Simulation summary

Formula  Symmetry  Theory  Result  experiment
Bi₄PbTe₇  P-3m1  the RPA on formation and cohesion (on r²SCAN's orbitals)  RPA cohesive energy 2.66 eV atom⁻¹; RPA formation energy -0.276 eV atom⁻¹  formation enthalpy = -223 kJ/mol
AgIn₈Mg₂  P4/mmm  the RPA on formation and cohesion (on r²SCAN's orbitals)  RPA cohesive energy 2.30 eV atom⁻¹  -
AlCuSc  Amm2  the RPA on formation and cohesion (on r²SCAN's orbitals)  RPA cohesive energy 3.89 eV atom⁻¹; RPA formation energy -0.416 eV atom⁻¹  -
Na3AlAs2  Ibam  the RPA on formation and cohesion (on r²SCAN's orbitals)  RPA cohesive energy 2.65 eV atom⁻¹  -
A-site-ordered perovskite Cu₃NaO₁₂Ru₄  -  the RPA on formation and cohesion (on r²SCAN's orbitals)  RPA cohesive energy 4.32 eV atom⁻¹; RPA formation energy -1.00 eV atom⁻¹  -
scheelite-type calcium molybdate  -  the RPA on formation and cohesion (on r²SCAN's orbitals)  RPA cohesive energy 5.58 eV atom⁻¹; RPA formation energy -2.63 eV atom⁻¹  formation enthalpy = -1546 kJ/mol (298 K, Kubaschewski's thermochemical tables)
SrHfO₃ (strontium hafnate)  Pnma  the RPA on formation and cohesion (on r²SCAN's orbitals)  RPA cohesive energy 6.71 eV atom⁻¹; RPA formation energy -3.66 eV atom⁻¹  formation enthalpy = -426.26 kcal/mol (298 K)
IrB (iridium monoboride)  P-6m2  the RPA on formation and cohesion (on r²SCAN's orbitals)  RPA cohesive energy 6.57 eV atom⁻¹; RPA formation energy -0.146 eV atom⁻¹  -
CaMg₂P₂  P-3m1  the RPA on formation and cohesion (on r²SCAN's orbitals)  RPA cohesive energy 3.35 eV atom⁻¹; RPA formation energy -1.15 eV atom⁻¹  -
GeIn₂MgN₄  Pc  the RPA on formation and cohesion (on r²SCAN's orbitals)  RPA cohesive energy 4.02 eV atom⁻¹  -
CZnZr₂  P6₃/mmc  the RPA on formation and cohesion (on r²SCAN's orbitals)  RPA cohesive energy 5.60 eV atom⁻¹  -
In₈Na  I4/mmm  the RPA on formation and cohesion (on r²SCAN's orbitals)  RPA cohesive energy 2.35 eV atom⁻¹  -
β-HfMo2O8  C2/c  the RPA on formation and cohesion (on r²SCAN's orbitals)  RPA cohesive energy 5.91 eV atom⁻¹; RPA formation energy -2.40 eV atom⁻¹  -
OTi₃Zn  Pm-3m  the RPA on formation and cohesion (on r²SCAN's orbitals)  RPA cohesive energy 4.63 eV atom⁻¹  -
Au₇Pd₅  C2/m  the RPA on formation and cohesion (on r²SCAN's orbitals)  RPA cohesive energy 3.47 eV atom⁻¹; RPA formation energy -0.06 eV atom⁻¹  -
BaSe₄SiSr  P2₁/m  the RPA on formation and cohesion (on r²SCAN's orbitals)  RPA cohesive energy 4.11 eV atom⁻¹; RPA formation energy -1.64 eV atom⁻¹  -
AlBa₃O₅  I4/mcm  the RPA on formation and cohesion (on r²SCAN's orbitals)  RPA cohesive energy 5.20 eV atom⁻¹; RPA formation energy -2.88 eV atom⁻¹  -
Au₂Ta  P6/mmm  the RPA on formation and cohesion (on r²SCAN's orbitals)  RPA cohesive energy 4.93 eV atom⁻¹; RPA formation energy -0.05 eV atom⁻¹  -
Ca(N₃)₂ (calcium azide)  Fddd  the RPA on formation and cohesion (on r²SCAN's orbitals)  RPA cohesive energy 4.31 eV atom⁻¹; RPA formation energy 0.00 eV atom⁻¹  formation enthalpy = 14.6 kJ/mol
Se₄Sn₃  Pbam  the RPA on formation and cohesion (on r²SCAN's orbitals)  RPA cohesive energy 3.20 eV atom⁻¹  -
AlFe₂Mn  I4/mmm  the RPA on formation and cohesion (on r²SCAN's orbitals)  RPA cohesive energy 3.63 eV atom⁻¹  -
Li₄P₂Sr  R-3m  the RPA on formation and cohesion (on r²SCAN's orbitals)  RPA cohesive energy 2.96 eV atom⁻¹; RPA formation energy -0.97 eV atom⁻¹  -
AuGaMg  P-62m  the RPA on formation and cohesion (on r²SCAN's orbitals)  RPA cohesive energy 2.87 eV atom⁻¹; RPA formation energy -0.415 eV atom⁻¹  -
O₅Sc₆  C2/m  the RPA on formation and cohesion (on r²SCAN's orbitals)  RPA cohesive energy 6.05 eV atom⁻¹; RPA formation energy -2.79 eV atom⁻¹  -
AgAlO₂ (silver aluminate)  P6₃/mmc  the RPA on formation and cohesion (on r²SCAN's orbitals)  RPA cohesive energy 4.94 eV atom⁻¹; RPA formation energy -2.22 eV atom⁻¹  -
RhSn₂  I4/mcm  the RPA on formation and cohesion (on r²SCAN's orbitals)  RPA cohesive energy 4.56 eV atom⁻¹  -
beta-strontium orthosilicate  -  the RPA on formation and cohesion (on r²SCAN's orbitals)  RPA cohesive energy 5.82 eV atom⁻¹; RPA formation energy -3.34 eV atom⁻¹  formation enthalpy = -3.448 eV/atom (monoclinic)
chalcopyrite silver indium sulfide  -  the RPA on formation and cohesion (on r²SCAN's orbitals)  RPA cohesive energy 3.21 eV atom⁻¹  -
NiIn5  Pmma  the RPA on formation and cohesion (on r²SCAN's orbitals)  RPA cohesive energy 2.84 eV atom⁻¹  -
InMg₃N  Pm-3m  the RPA on formation and cohesion (on r²SCAN's orbitals)  RPA cohesive energy 2.66 eV atom⁻¹  -
Cu₄InMg  F-43m  the RPA on formation and cohesion (on r²SCAN's orbitals)  RPA cohesive energy 2.94 eV atom⁻¹  -
dolomite-type C₂MgO₆Sr  -  the RPA on formation and cohesion (on r²SCAN's orbitals)  RPA cohesive energy 5.53 eV atom⁻¹; RPA formation energy -2.348 eV atom⁻¹  -